Calculated properties

HSE06@PBE gives NaAuBr₂ in R3̄m (at 2 GPa) a calculated band gap of 1.94 eV.
HSE06 predicts that TaNb₃As₂Bi₂ in Cm has a calculated band gap of 0.00 eV.
As measured, CdTe (wurtzite, P63mc) has a band gap of 1.53 eV (nanostructure, micro-photoluminescence). PBE0@PBE predicts that wurtzite cadmium(II) telluride in P6₃mc has a calculated band gap of 2.24 eV.
HSEsol predicts that magnesium diiodide in R3̄m (+1.5% biaxial strain in the (0001) plane) has a calculated band gap of 4.01 eV.